DFT results

rock-salt zinc selenide; PBEsol; volume 18 Å³ per atom [measured: ZnSe (F-43m): volume = 22.76 Å³/atom (diffraction)]